TiTaMo6 in P4/mmm
functional: EAM (force field)
GH: 105.6 GPa
Hill-averaged Young's modulus: 275.3 GPa
elastic stiffness constant C11: 377.1 GPa
elastic stiffness constant C12: 160.7 GPa
elastic stiffness constant C13: 162.9 GPa
elastic stiffness constant C33: 370.4 GPa

rhombohedral ZnTiCTe in R3m, rhombohedral
functional: SevenNet-l3i5 (machine-learned potential)
GH: 15.34 GPa
Hill-averaged Young's modulus: 39.77 GPa
elastic stiffness constant C11: 63.03 GPa
elastic stiffness constant C12: 22.95 GPa
elastic stiffness constant C13: 18.58 GPa
elastic stiffness constant C33: 49.33 GPa

orthorhombic YAgSTe in Pmm2, orthorhombic
functional: PET-OMat-S+D3(BJ) (machine-learned potential)
GH: 26.41 GPa
Hill-averaged Young's modulus: 66.90 GPa
Poisson's ratio (Hill): 0.267
polycrystalline longitudinal sound velocity: 3.712 km s⁻¹
polycrystalline transverse sound velocity: 2.093 km s⁻¹
Debye temperature from elastic constants: 238.5 K

Mg2Pb in Fm-3m
functional: GGA-PBEsol
GH: 22.57 GPa
Hill-averaged Young's modulus: 56.70 GPa
elastic stiffness constant C11: 64.80 GPa
elastic stiffness constant C12: 25.65 GPa
elastic stiffness constant C44: 24.83 GPa
Poisson's ratio (Hill): 0.256
measured: shear modulus = 28.3 GPa, Young's modulus = 68.2 GPa, C11 = 71.7 GPa, C12 = 22.1 GPa, C44 = 30.9 GPa, Poisson's ratio = 0.21

InGaN2 in P3m1
functional: BLYP
GH: 69.27 GPa
Hill-averaged Young's modulus: 174.1 GPa
elastic stiffness constant C11: 213.5 GPa
elastic stiffness constant C12: 77.15 GPa
elastic stiffness constant C13: 60.59 GPa
elastic stiffness constant C33: 251.7 GPa

trigonal Al3P2Sb in P3m1, trigonal
functional: PET-OMAD-S (machine-learned potential)
GH: 33.88 GPa
Hill-averaged Young's modulus: 87.41 GPa
elastic stiffness constant C11: 115.3 GPa
elastic stiffness constant C12: 49.74 GPa
elastic stiffness constant C13: 38.68 GPa
elastic stiffness constant C33: 140.6 GPa

monoclinic GeSO3 in P21/m, monoclinic
functional: SevenNet-l3i5 (machine-learned potential)
remark: doubtful: it relaxed to a cell whose proportions differ from the given one's by over 8%
GH: 5.28 GPa
Hill-averaged Young's modulus: 13.66 GPa
Poisson's ratio (Hill): 0.294
polycrystalline longitudinal sound velocity: 2.562 km s⁻¹
polycrystalline transverse sound velocity: 1.383 km s⁻¹
Debye temperature from elastic constants: 174.2 K

rutile germanium oxide
functional: rev-vdW-DF2
GH: 128.6 GPa
Hill-averaged Young's modulus: 318.0 GPa
elastic stiffness constant C11: 274.0 GPa
elastic stiffness constant C12: 133.0 GPa
elastic stiffness constant C13: 144.6 GPa
measured: shear modulus = 150.8 GPa (rutile structure, 298 K, isotropic average), Young's modulus = 378 GPa (tetragonal, isotropic average), C11 = 337.2 GPa (rutile structure, 298 K), C12 = 188.2 GPa (rutile structure, 298 K), C13 = 187.4 GPa (rutile structure, 298 K)

full-Heusler Co2MnGa
functional: CHGNet 0.3.0 (machine-learned potential)
GH: 44.74 GPa
Hill-averaged Young's modulus: 124.4 GPa
elastic stiffness constant C11: 228.1 GPa
elastic stiffness constant C12: 168.9 GPa
elastic stiffness constant C44: 59.07 GPa
Poisson's ratio (Hill): 0.390

trigonal CdZnS2 in P3m1, trigonal
functional: PET-OMat-S (machine-learned potential)
GH: 23.35 GPa
Hill-averaged Young's modulus: 61.87 GPa
elastic stiffness constant C11: 87.78 GPa
elastic stiffness constant C12: 44.17 GPa
elastic stiffness constant C13: 38.95 GPa
elastic stiffness constant C33: 111.6 GPa

orthorhombic IrAuAg2 in Pmm2, orthorhombic
functional: PET-OMat-S (machine-learned potential)
GH: 29.06 GPa
Hill-averaged Young's modulus: 81.86 GPa
Poisson's ratio (Hill): 0.409
polycrystalline longitudinal sound velocity: 3.545 km s⁻¹
polycrystalline transverse sound velocity: 1.394 km s⁻¹
Debye temperature from elastic constants: 183.7 K

rhombohedral Al4NP3 in R3m, rhombohedral, cell parameters taken from Ga4NP3
functional: GGA-PBE
GH: 39.26 GPa
Hill-averaged Young's modulus: 102.0 GPa
elastic stiffness constant C11: 127.8 GPa
elastic stiffness constant C12: 69.62 GPa
elastic stiffness constant C13: 44.75 GPa

indium(III) phosphide
functional: GFN1-xTB (tight binding)
GH: 25.82 GPa
Hill-averaged Young's modulus: 68.76 GPa
elastic stiffness constant C11: 91.24 GPa
elastic stiffness constant C12: 56.44 GPa
elastic stiffness constant C44: 33.64 GPa
Poisson's ratio (Hill): 0.332
measured: shear modulus = 33 GPa, Young's modulus = 86 GPa, C11 = 101.1 GPa, C12 = 56.1 GPa, C44 = 45.6 GPa, Poisson's ratio = 0.292 (isotropic average of measured elastic constants)

wurtzite CdTe in P63mc
functional: r2SCAN meta-GGA
GH: 13.68 GPa
Hill-averaged Young's modulus: 36.84 GPa
elastic stiffness constant C11: 59.27 GPa
elastic stiffness constant C12: 33.12 GPa
elastic stiffness constant C13: 26.68 GPa
measured: CdTe (F-43m): shear modulus = 14 GPa (polycrystal, 298 K), Young's modulus = 38.1 GPa (literature aggregate value)

Cd2HgSe3 in Imm2
functional: Stillinger-Weber (force field)
GH: 26.63 GPa
Hill-averaged Young's modulus: 68.41 GPa
Poisson's ratio (Hill): 0.284
polycrystalline longitudinal sound velocity: 3.663 km s⁻¹
polycrystalline transverse sound velocity: 2.011 km s⁻¹
Debye temperature from elastic constants: 220.2 K

tetragonal HfSnSi2O8 in I-4m2, tetragonal
functional: MACE-MPA-0 (machine-learned potential)
GH: 90.91 GPa
Hill-averaged Young's modulus: 237.6 GPa
elastic stiffness constant C11: 361.5 GPa
elastic stiffness constant C12: 69.30 GPa
elastic stiffness constant C13: 143.5 GPa
elastic stiffness constant C33: 444.5 GPa

tetragonal Be12Co in I4/mmm, tetragonal
functional: PET-OMat-S (machine-learned potential)
GH: 106.0 GPa
Hill-averaged Young's modulus: 246.7 GPa
elastic stiffness constant C11: 306.3 GPa
elastic stiffness constant C12: 33.91 GPa
elastic stiffness constant C13: 32.00 GPa
elastic stiffness constant C33: 292.3 GPa

cubic perovskite lead hafnium oxide
functional: rVV10
GH: 88.11 GPa
Hill-averaged Young's modulus: 225.1 GPa
elastic stiffness constant C11: 325.8 GPa
elastic stiffness constant C12: 89.68 GPa
elastic stiffness constant C44: 72.33 GPa

Co8GeSi7 in Pm
functional: PET-OMat-S (machine-learned potential)
GH: 82.73 GPa
Hill-averaged Young's modulus: 214.6 GPa

3C-carborundum
functional: DFT-LDA
GH: 192.2 GPa
Hill-averaged Young's modulus: 451.0 GPa
elastic stiffness constant C11: 403.0 GPa
elastic stiffness constant C12: 143.8 GPa
elastic stiffness constant C44: 250.3 GPa
measured: shear modulus = 191 GPa (β), Young's modulus = 450 GPa (polycrystal, CVD, average of commercial grades), C11 = 390 GPa (cubic), C12 = 146 GPa (β (zincblende)), C44 = 236 GPa

trigonal HgZnSe2 in P3m1, trigonal, P3m1 site ordering, fraction of unlike pairs = 38%
functional: Stillinger-Weber (force field)
GH: 22.72 GPa
Hill-averaged Young's modulus: 60.42 GPa
elastic stiffness constant C11: 100.1 GPa
elastic stiffness constant C12: 47.24 GPa
elastic stiffness constant C13: 38.64 GPa
elastic stiffness constant C33: 85.67 GPa

tetragonal HfZn2Al in P4/mmm, tetragonal
functional: PET-OMat-S (machine-learned potential)
GH: 58.52 GPa
Hill-averaged Young's modulus: 147.4 GPa
elastic stiffness constant C11: 162.4 GPa
elastic stiffness constant C12: 80.21 GPa
elastic stiffness constant C13: 68.45 GPa
elastic stiffness constant C33: 160.6 GPa

rock-salt InN in Fm-3m, on the lattice of ScN
functional: DFT-LDA
GH: 157.9 GPa
Hill-averaged Young's modulus: 410.3 GPa
elastic stiffness constant C11: 582.3 GPa
elastic stiffness constant C12: 219.4 GPa
elastic stiffness constant C44: 143.9 GPa

Sc2AlN3 in P-3m1
functional: GGA-PBEsol
GH: 157.5 GPa
Hill-averaged Young's modulus: 383.1 GPa
elastic stiffness constant C11: 451.3 GPa
elastic stiffness constant C12: 125.0 GPa
elastic stiffness constant C13: 97.28 GPa

MgZnGe2O6 in R3
functional: rigid-ion Morse (force field)
GH: 89.69 GPa
Hill-averaged Young's modulus: 232.4 GPa
elastic stiffness constant C11: 383.4 GPa
elastic stiffness constant C12: 147.9 GPa
elastic stiffness constant C13: 88.81 GPa
elastic stiffness constant C33: 309.1 GPa

CoRuCu in P3m1
functional: MACE-MPA-0 (machine-learned potential)
GH: 91.13 GPa
Hill-averaged Young's modulus: 236.5 GPa
elastic stiffness constant C11: 352.8 GPa
elastic stiffness constant C12: 142.9 GPa
elastic stiffness constant C13: 107.7 GPa
elastic stiffness constant C33: 334.1 GPa

hexagonal boron monophosphide in P63/mmc, hexagonal
functional: GFN1-xTB (tight binding)
GH: 39.30 GPa
Hill-averaged Young's modulus: 100.6 GPa
elastic stiffness constant C11: 415.5 GPa
elastic stiffness constant C12: 158.8 GPa
elastic stiffness constant C13: 2.44 GPa
measured: BP (F-43m): shear modulus = 136 GPa, Young's modulus = 362 GPa (polycrystal, nanoindentation)

rhombohedral ScInN2 in R-3m, rhombohedral
functional: WC
GH: 112.3 GPa
Hill-averaged Young's modulus: 282.2 GPa
elastic stiffness constant C11: 381.2 GPa
elastic stiffness constant C12: 111.0 GPa
elastic stiffness constant C13: 99.37 GPa

tetragonal In2AlSb3 in I-4m2, tetragonal
functional: r2SCAN meta-GGA
GH: 25.30 GPa
Hill-averaged Young's modulus: 64.82 GPa
elastic stiffness constant C11: 88.39 GPa
elastic stiffness constant C12: 22.22 GPa
elastic stiffness constant C13: 37.64 GPa

tetragonal MnFeCo2 in P4/mmm, tetragonal
functional: MEAM (force field)
GH: 56.64 GPa
Hill-averaged Young's modulus: 154.9 GPa
Poisson's ratio (Hill): 0.367
polycrystalline longitudinal sound velocity: 5.713 km s⁻¹
polycrystalline transverse sound velocity: 2.618 km s⁻¹
Debye temperature from elastic constants: 389.3 K

orthorhombic Ta3NbC3Si in Immm, orthorhombic
functional: PET-OMAD-S (machine-learned potential)
GH: 121.1 GPa
Hill-averaged Young's modulus: 311.9 GPa
Poisson's ratio (Hill): 0.288
polycrystalline longitudinal sound velocity: 5.889 km s⁻¹
polycrystalline transverse sound velocity: 3.213 km s⁻¹
Debye temperature from elastic constants: 461.1 K

zinc-blende SiGe
functional: optB88-vdW
GH: 55.85 GPa
Hill-averaged Young's modulus: 132.7 GPa
energy relative to the P3m1 phase: 9.48 meV per atom